First-principles data

trigonal Al1 Ba1 Ge1 H1 (P3m1, No. 156) / PET-MAD-S 1.6 (machine-learned potential) / formation energy per atom: -0.64 eV/atom
monoclinic Bi1 Ge1 Sb1 Te4 (C2/m, No. 12), +2% biaxial strain in (001), no Poisson relaxation / r2SCAN (remark: doubtful: the average over energy may be far from the value at the Fermi level itself, and can even change the other way) / DOS within ~0.4 eV of EF: 0.386 states/eV per atom
C1b MnNiSb / revPBE / DOS within ~0.2 eV of EF: 0.254 states/eV per atom / Fermi velocity averaged over the Fermi surface: 7.893 10⁵ m/s / spin polarization near EF: 93.14 % / largest atomic spin magnetic moment: 3.670 μ_B [measured: ordered moment = 3.85 μB (half-Heusler, for Mn, spin moment only, XMCD sum rules)]
Nb5Te4 (I4/m) / LDA / DOS within ~0.2 eV of EF: 0.639 states/eV per atom
PtCuAsS2 (Cmc21), +2.4% uniaxial strain along [010], other dimensions held / PBEsol / strain energy Es: 5.570 meV per atom / stress along the uniaxial loading direction (positive for tension): 4.208 GPa
GeO2 (Pccn) / PBEsol / effective mass of electrons: 0.40 mₑ
monoclinic N2 O1 Si1 Ti1 (Cm, No. 8) / MACE-MPA-0 (machine-learned potential) / polycrystalline shear modulus in the Voigt-Reuss-Hill approximation: 56.48 GPa / E_VRH: 142.0 GPa / isotropic Poisson ratio (VRH): 0.257 / vL (polycrystal): 7.564 km s⁻¹ / S-wave velocity of the polycrystalline material: 4.326 km s⁻¹ / θD^el: 605.5 K
rhombohedral Ag1 Mg1 (R-3m, No. 166) / MACE-MPA-0 (machine-learned potential) / bulk modulus: 56 GPa [measured: Ag1 Mg1 (beta', Pm-3m): bulk modulus = 67.6 GPa (single crystal, 150 K, from single-crystal elastic constants)]
trigonal Ba3 O9 Sn1 Zr2 (P-3m1, No. 164) / SevenNet-l3i5 (machine-learned potential) / bulk modulus: 148 GPa
Sc3InAl2N6 (C2) / PET-OMat-S (machine-learned potential) / softest optical mode frequency at q = 0 (negative if unstable): 153.1 cm⁻¹
Ba2ZrSnO6 (C2/m), on the lattice of Pb2ZrSnO6 / PBEsol / mean nearest-neighbour distance: 2.229 Å / mean bond length between the Ba site and its 5 nearest neighbours: 2.912 Å
FeB-type zirconium monosilicide, biaxial ε∥ = -3%, (001) plane / PET-OMat-S (machine-learned potential) / strain energy Es: 31.40 meV per atom / mean in-plane stress σ∥ (positive = tensile): -9.950 GPa
trigonal ordered Hf0.2Ti0.8Se2 (P-3m1, No. 164), biaxial ε∥ = -3.6%, (0001) plane / PBE+D3(BJ) / lattice parameter a: 3.407 Å / lattice constant c: 29.98 Å / ρ: 6.391 g/cc / mean nearest-neighbour distance: 2.545 Å / minimum distance from Se to its nearest neighbors: 2.527 Å / longest Se–neighbour distance in the first coordination sphere: 2.617 Å
cubic Fe3 N1 Rh1 (Pm-3m, No. 221) / PBEsol / ρ: 8.775 g/cc / mean nearest-neighbour distance: 2.044 Å / lattice parameter a: 3.776 Å / mean bond length between the Rh site and its 12 nearest neighbours: 2.670 Å
CdZnS2 (P3m1), on the lattice of CdZnSe2 / PBEsol / mean nearest-neighbour distance: 2.481 Å / mean bond length between the S site and its 4 nearest neighbours: 2.542 Å
fcc Ir (Fm-3m) / PBE / bulk modulus: 351 GPa [measured: bulk modulus = 355 GPa]
L10 iron palladium / PBE / volume per atom: 13.9 Å³ per atom
monoclinic Ca2 O6 Pt1 Zr1 (C2/m, No. 12) / PBEsol (remark: doubtful) / effective mass of electrons: 1.14 mₑ
2H-zinc monoselenide, biaxial ε∥ = +1.5%, (0001) plane / PBE / volume per atom: 24.8 Å³ per atom [measured: unstrained ZnSe (P63mc): volume = 22.39 Å³/atom (diffraction)]
Sn2SeCTe5 (P3m1) / rev-vdW-DF2 / volume per atom: 27.8 Å³ per atom
Br1 Hf1 P1 Pb1, sheet / r2SCAN / DOS within ~0.2 eV of EF: 0.372 states/eV per atom
monoclinic S5 Ta1 V1 (P2/m, No. 10), at 2 GPa / PBEsol / DOS within ~0.4 eV of EF: 0.470 states/eV per atom
Al7Ga2P3As6 (Cm), -4.5% uniaxial strain along [100], other dimensions held / LDA / directionally averaged hole effective mass (harmonic mean): 0.243 mₑ
monoclinic Ge1 Ni1 Pt3 Si3 (Pm, No. 6), biaxial ε∥ = -3.6%, (010) plane / r2SCAN / theoretical bandgap: 0.00 eV
α-LiAlO2 (R-3m), +1% biaxial strain in the (0001) plane / HSE06@PBE / theoretical bandgap: 8.02 eV
orthorhombic As1 Ga1 In1 Sb1 (Pmm2, No. 25), fixed InAlAsSb cell / PBEsol / softest optical mode frequency at q = 0 (negative if unstable): 46.96 cm⁻¹
Cd2SSe (P3m1), at 1.5 GPa / PBE+D4 (remark: without LO-TO splitting) / maximum zone-center phonon frequency (no LO-TO splitting): 272 cm⁻¹
delta-LiV2O5 / AM05 / volume per atom: 12.6 Å³ per atom [measured: volume = 12.53 Å³/atom (diffraction)]
trigonal ordered Cd0.25Zn0.75Se (P3m1, No. 156) / PET-OMat-S (machine-learned potential) / softest optical mode frequency at q = 0 (negative if unstable): 35.38 cm⁻¹
tetragonal Bi1 Li2 O6 V1 (P4/m, No. 83) / LDA / volume per atom: 10.8 Å³ per atom
tetragonal Ni1 Ru2 (I4/mmm, No. 139) / PBEsol / volume per atom: 12.5 Å³ per atom
NaCl-type sodium iodide, at 4 GPa / GW (G₀W₀@PBE) / theoretical direct band gap: 6.046 eV [measured: NaI (Fm-3m) at ambient pressure: band gap = 5.89 eV]